DFT results

orthorhombic GeS [Pnma]
functional: r2SCAN+rVV10
static permittivity: 18.0
lab value: static permittivity = 25.1 (along c)

olivine-type LiMgPO₄
functional: r2SCAN+rVV10
static permittivity: 6.9
lab value: static permittivity = 6.4 (ceramic, microwave, sintered at 950 C for 2 h)

rock-salt RbF [Fm3̄m]
functional: revPBE+D3
static permittivity: 7.2
lab value: static permittivity = 6.5 (NaCl structure, 300 K, 500 Hz to 20 MHz)

magnesium tantalum oxide (MgTa₂O₆) [P4₂/mnm]
functional: HSEsol
static permittivity: 28.7
lab value: static permittivity = 30.3 (ceramic, at microwave frequencies)